Simulation summary

According to r2SCAN, YGaAl2N4 (space group Pmm2) (+3.6% uniaxial strain along [010]) has a volume of 12.3 Å³/atom.

According to LDA, Nb2Se3Te (space group P-6m2) has a volume of 21.9 Å³/atom.

At the LDA level, NbFeAs (space group F$\bar{4}$3m) shows a volume of 14.5 Å³/atom.

At the BEEF-vdW level, Sc2ZrPd2Pt (space group Immm) shows a volume of 19.3 Å³/atom.

At the r2SCAN+SOC level, Sc$_2$Au$_3$Zn (space group P$\bar{3}$m1) shows a volume of 18.0 Å³/atom.

At the GFN1-xTB (tight binding) level, Si$_5$C (space group P$\bar{6}$m2) shows a volume of 18.3 Å³/atom.

According to SevenNet-0+D3(BJ) (machine-learned potential), ScCuOS (space group P4/nmm) (at 5 GPa) has a volume of 12.4 Å³/atom.

According to HSE06, Ba$_2$LaO$_3$F (space group P4/nmm) has a volume of 20.7 Å³/atom.

At the rVV10 level, Mg2H2O3 (space group P-3m1) (-2% uniaxial strain along [11-20]) shows a volume of 8.6 Å³/atom.

According to HSE06, Ti2Cr (space group Cmcm) has a volume of 15.1 Å³/atom.

According to r2SCAN+D3(BJ), Hf$_3$S$_4$Se$_2$ (space group P31m) has a volume of 23.4 Å³/atom.

At the PBEsol level, diamond (carbon) shows a volume of 5.6 Å³/atom. In experiments on it, the volume is 5.67 Å³/atom (diffraction).